Simulation summary

Task: estimate the PBEsol result for SnMnN₂ [I4̄2d] (at the lattice parameters of ZnSnN₂).
Answer: net magnetization 1.20 Bohr magnetons per atom

Measurements on H2CdO2 (P-3m1) find a band gap of 4.45 eV (nanostructure, 40 nm, optical absorption).
Q: What does HSE06 give for gamma-H₂CdO₂?
A: The calculated VBM–CBM gap is 3.43 eV.

Q: What does HISS+SOC give for AlNb₃C₂N₂ [P3m1]?
A: The calculated VBM–CBM gap is 0.00 eV.

Task: estimate the HSE06 result for AuAgCs₂Te₂ [P6̄m2] (remark: doubtful: the gap is so narrow that the bands may be inverted).
Answer: effective mass of electrons 0.03 mₑ